Computed values

We ran B1WC on trigonal ordered Si0.5Sn0.5 [P3m1] (-0.75% biaxial strain in the (0001) plane) and found that its calculated energy gap is 1.19 eV.

When HP2-SiS2 [P21/c] is calculated with DFT-LDA, the calculated energy gap is 2.55 eV.

When trigonal LaHfSbO6 [P312] is calculated with r2SCAN meta-GGA, the calculated energy gap is 4.08 eV.

When trigonal AgGaSe2 [P3m1] is calculated with HSE06 hybrid DFT, the calculated energy gap is 0.86 eV. Experimentally, AgGaSe2 (chalcopyrite, I-42d) has a band gap of 1.8 eV (298 K, direct).

When orthorhombic Cu2CdSiSe2Te2 [Fmm2] (-1.5% biaxial strain in the (100) plane) is calculated with HSE06 hybrid DFT, the calculated energy gap is 1.21 eV.

When InGaAlSb3 [Cm] (-3% uniaxial strain along [001]) is calculated with HSE06 hybrid DFT (remark: doubtful: the k-mesh, or the interpolation on it, may be too coarse), the calculated energy gap is 0.98 eV.

We ran r2SCAN meta-GGA on moissanite-6H (SiC) and found that its calculated energy gap is 2.40 eV. Experimentally, it has a band gap of 3.0 eV (6H, 298 K).

When trigonal MgTiF6 [P-31c] (-3% uniaxial strain along [0001]) is calculated with r2SCAN meta-GGA, the calculated energy gap is 5.34 eV.

We ran DD-r2SCANH on trigonal MgZn2O3 [P-3m1] (+1.6% biaxial strain in the (0001) plane, other dimensions held) and found that its calculated energy gap is 4.01 eV. Experimentally, MgZn2O3 (alloy, P63mc) has a band gap of 3.99 eV (film, optical transmission).

We ran HSE06 hybrid DFT on tetragonal Hf2Pd2GaBi [P-4m2] and found that its calculated energy gap is 0.43 eV.

When tetragonal RbMgAuTe2 [I-4m2] is calculated with DD-RSH-CAM, the calculated energy gap is 1.96 eV.

We ran HSE06 hybrid DFT on triclinic Cs2H2SSe [P1] and found that its calculated energy gap is 4.03 eV.

When rhombohedral NiCdF6 [R-3] (+1% uniaxial strain along [0001]) is calculated with HSE06 hybrid DFT, the calculated energy gap is 3.85 eV.

We ran HSE06 hybrid DFT on Hf2ZrSiO8 [P-42m] and found that its calculated energy gap is 5.61 eV.

When monoclinic Os2Ir [C2/m] (on the lattice of Fe2Ir) is calculated with v2-sregTM, the calculated energy gap is 0.00 eV.

When orthorhombic Ta6NbWC4N4 [Fmm2] (-1% uniaxial strain along [010]) is calculated with HSE06 hybrid DFT, the calculated energy gap is 0.00 eV.

We ran HSE06+D3 on monoclinic C8H8Br4 [P21/c] and found that its calculated energy gap is 4.58 eV.

We ran HSEsol on triclinic HgGaCl4 [P-1] and found that its calculated energy gap is 3.61 eV.

We ran HSE06+D3(BJ) on triclinic C14H6Br2O2 [P-1] (at 6 GPa) and found that its calculated energy gap is 1.81 eV.

When trigonal Ba3MgTa2S9 [P-3m1] is calculated with HSE06 hybrid DFT, the calculated energy gap is 1.09 eV.

When orthorhombic Sc3Hf2ZrRu3Ir3 [Imm2] is calculated with HSE06 hybrid DFT, the calculated energy gap is 0.00 eV.

We ran TM on monoclinic Sn3Te4 [C2/m] (at 4.5 GPa) and found that its calculated energy gap is 0.00 eV.

When Ga4B2P5Sb [P3m1] is calculated with M06-SX, the calculated energy gap is 0.00 eV.

We ran PBEsol+SOC on hexagonal Ni2Ge [P63/mmc] and found that its calculated energy gap is 0.00 eV.

When orthorhombic Ag3PSe4 [Pmn21] (+3% biaxial strain in the (001) plane, other dimensions held) is calculated with optB88-vdW, the calculated energy gap is 0.35 eV.

We ran r2SCAN meta-GGA on hexagonal Ba6AlSbP [P-6] and found that its calculated energy gap is 0.00 eV.

We ran HSE06 hybrid DFT on tetragonal Ni12AlSb3 [P4/mmm] (on the lattice of Ni12AlAs3) and found that its calculated energy gap is 0.00 eV.

We ran r2SCAN+SOC on orthorhombic LuPdAl [Pnma] (+3% uniaxial strain along [001]) and found that its calculated energy gap is 0.00 eV.

We ran HSE06 hybrid DFT on tetragonal BaMgPb [P4/nmm] and found that its calculated energy gap is 0.00 eV.

We ran AM05 on orthorhombic Fe2TlTe3 [Cmcm] (spins parallel) and found that its calculated energy gap is 0.00 eV.

When Cd4OS3 [Pmn21] (+3% uniaxial strain along [100]) is calculated with LAK, the calculated energy gap is 1.41 eV.

When RbCrVCl6 [P-31c] (+0.5% biaxial strain in the (0001) plane) is calculated with HSE06 hybrid DFT, the calculated energy gap is 2.05 eV.